r2SCAN gives the (100) surface of NbAl (space group Cmmm) a surface energy of 2.1 J/m². r2SCAN gives the (100) surface of Ba1 C1 N2 (space group I4/mcm) a surface energy of 0.6 J/m². r²SCAN+rVV10 predicts that In5 P3 Te3 (space group Cm) has a formation energy of -0.4 eV per atom. r2SCAN predicts that Sr3CdO (space group Pm-3m) (no spin) has a volume of 28 Å³ per atom. r²SCAN+U gives Y2Cu2O5 (yttrium copper oxide) (space group Pna2_1) a formation energy of -2.5 eV per atom. Measurements on it find a formation enthalpy of -2210 kJ/mol (powder, 298.15 K). r²SCAN+rVV10, against HSE06's band edges gives Sn_{As} in As2 Se1 Te2 (space group R-3m) (remark: relaxed again to a volume 8% larger than its try's) a defect's donor level, below the conduction-band bottom of 0.39 eV, a defect's acceptor level, above the valence-band top of 0.43 eV and a defect's deepest level, from the nearer band edge of 0.39 eV. r²SCAN+rVV10 predicts that Ba2AgO2Br2 (space group I4/mmm) has a volume of 23 Å³ per atom. the study of adsorption in HSE06+D4 (starting from r²SCAN's structures) gives the (001) surface of Sm4PdCu3 intermetallic (space group Pmm2) an adsorption energy of H by HSE06+D4 of -0.69 eV, an adsorption energy of CO by HSE06+D4 of -1.76 eV and an adsorption energy of H less that of CO by HSE06+D4 of 1.08 eV. r²SCAN+rVV10 gives CsCdBr3 (cesium cadmium bromide) (space group Pnma) a formation energy of -1.5 eV per atom. Measurements on CsCdBr3 (P63/mmc) find a formation enthalpy of -743 kJ/mol (powder, 298.1 K, solution calorimetry). r2SCAN gives the (001) surface of Ba2 Cl1 In1 O3 (space group P4/nmm) a surface energy of 0.1 J/m². r2SCAN gives UNi2Si3 (uranium nickel silicide) (space group I4/mmm) an elongation of the equilibrium shape of 1.23, a flatness of the equilibrium shape of 1, a mean surface energy of the equilibrium shape of 1.692 J/m², a formation energy of a 5 nm particle of -0.356 eV per atom and a sphericity of the equilibrium shape of 0.93. r2SCAN gives the (110) surface of La11LuGa20O48 (lanthanum lutetium gallium oxide) (space group F222) (remark: perhaps lowered by a distortion) a surface energy of 1.6 J/m². r2SCAN gives the (110) surface of HfNi4Au intermetallic (space group F-43m) (no spin) a surface energy of 2.4 J/m². the study of a defect (r²SCAN, against HSE06's band edges) gives Ir on Si's site in MgCdSi2P4 (space group I-4) a defect's formation energy in mid-gap, under the growth that favours it of 3.03 eV and a defect's formation energy in mid-gap on its cheapest site, under the growth that favours it of 3.03 eV. r2SCAN predicts that As3 K1 Si3 (space group Pbam) has a volume of 26 Å³ per atom. r2SCAN predicts that the (21-31) surface of Li2Sr2Ni15 intermetallic (space group R-3m) has a surface energy of 1.6 J/m².